K3Cu3W2S7 (P2_1) by r2SCAN -> atomic volume 25.8 Å³/atom
RbTaW2Se6 (P6_3/mcm) by r2SCAN+rVV10 -> atomic volume 26.0 Å³/atom
CaN8 (Im-3m) by r2SCAN -> atomic volume 19.1 Å³/atom
Na4Pd2P4H (P4/mnc) by r2SCAN+rVV10 -> atomic volume 16.0 Å³/atom
Lu2Te3 (Fddd) by r2SCAN -> atomic volume 33.3 Å³/atom
CsCr6Te8 (P-3) by PBEsol -> atomic volume 23.9 Å³/atom
TaReO6 (P1) by r2SCAN -> atomic volume 13.6 Å³/atom
Mg3In2Si3O12 (Pnma) by PBEsol -> atomic volume 11.6 Å³/atom
Cu2SnBr5 (I4/m) by r2SCAN -> atomic volume 28.1 Å³/atom
Rh3Cu2Al4 (I4/mmm) by revTPSS -> atomic volume 12.8 Å³/atom
Mg4ZnS5 (P2/m) by r2SCAN+rVV10 -> atomic volume 17.9 Å³/atom
LaGeSbO6 (P312) by HSE06 -> atomic volume 13.2 Å³/atom
Na2Hf2As2O (I4/mmm) by r2SCAN -> atomic volume 20.2 Å³/atom
AgTaO3 (C2/m) by HSE06 -> atomic volume 14.7 Å³/atom; vs measured: AgTaO3 (R3c): volume = 12.10 Å³/atom (diffraction)
KBa2Ta2VO9 (P-3m1) by r2SCAN -> atomic volume 13.1 Å³/atom
Cs2La2S3 (P-3m1) by r2SCAN+rVV10 -> atomic volume 36.6 Å³/atom
BaNb2O6 (P-3) by r2SCAN -> atomic volume 15.7 Å³/atom; vs measured: BaNb2O6 (P21/c): volume = 13.86 Å³/atom (diffraction)
Ba2SrMoO6 (P21/c) by r2SCAN -> atomic volume 15.8 Å³/atom
Ac2Hf2O7 (Fd-3m) by r2SCAN -> atomic volume 15.0 Å³/atom
MgNb4O10 (P1) by r2SCAN -> atomic volume 11.8 Å³/atom
Hf3S (Cmcm) by r2SCAN -> atomic volume 18.7 Å³/atom
Ca8Gd15CuO32 (C2/m) by r2SCAN -> atomic volume 16.2 Å³/atom
Sn9Bi6OSe2 (Cm) by r2SCAN -> atomic volume 31.3 Å³/atom
RbHf2S4 (P21/m) by r2SCAN -> atomic volume 26.5 Å³/atom
Ti(SO4)(OH)2 (Pnma) by r2SCAN -> atomic volume 11.0 Å³/atom
CsLiNb22Bi4 (P4mm), spin polarisation off by r2SCAN+rVV10 -> atomic volume 21.1 Å³/atom
PbUO4 (Pbcm) by r2SCAN -> atomic volume 15.3 Å³/atom
Ba6Lu2Al4O15 (P2/c) by r2SCAN -> atomic volume 15.5 Å³/atom
Zr4Cd2GaN2 (R3m) by r2SCAN -> atomic volume 17.3 Å³/atom
La2TiO5 (P21/c) by HSE06 -> atomic volume 12.9 Å³/atom; vs measured: La2TiO5 (Pnma): volume = 15.47 Å³/atom (diffraction)
Ni2RhSi6 (Cmmm) by r2SCAN -> atomic volume 13.5 Å³/atom
Cs3ZnBr5 (I4/mcm) by r2SCAN -> atomic volume 39.6 Å³/atom